Computed values

We ran PET-MAD-S 1.6 (machine-learned potential) on MgAlSiN3 (P21) (remark: without LO-TO splitting) and found that its highest-frequency Γ mode without LO–TO splitting is 883 1/cm.
When ordered NbW0.5Mo0.5 (Cmm2) is calculated with MACE-MPA-0 (machine-learned potential), the bulk modulus B is 264 GPa.
We ran SevenNet-l3i5 (machine-learned potential) on CaAl2Ge2O8 (P-3) and found that its E_f is -2.5 eV/atom.
When Pb6Se3S2 (C2/m) is calculated with r²SCAN, the calculated E_g is 0.0 eV.
We ran LDA on 2H-WTe2 (+2% uniaxial strain along [0001]) and found that its calculated E_g is 0.9 eV. Experimentally, WTe2 (1T', 6-layer polytype) has a band gap of 0.06 eV (quantum spin Hall monolayer on bilayer graphene/6H-SiC, ARPES).
When CdCN2 (R-3m) (+3.6% shear strain between [11-20] and [1-100]) is calculated with LDA, the static dielectric constant is 12.
We ran HISS on LaGe2Al2 (I4/mmm) and found that its calculated E_g is 0.0 eV. Experimentally, LaGe2Al2 (P-3m1) has a band gap of 0 eV (a metal, no gap).
We ran HSE06 on BaMg2Au (Cmcm) and found that its E_f is -0.5 eV/atom.
When NbOsAs (F-43m) is calculated with LDA, the atomic volume is 17 Å3/atom.
We ran rVV10 on CuSn3O4 (Pmm2) and found that its atomic volume is 18 Å3/atom.
We ran GGA-PBEsol on TiSi3C4 (P3m1) and found that its E_f is -0.2 eV/atom.
When CoIrNi2Cu8 (I4/mmm) is calculated with AM05, the net magnetic moment μ is 0.2 μB per atom.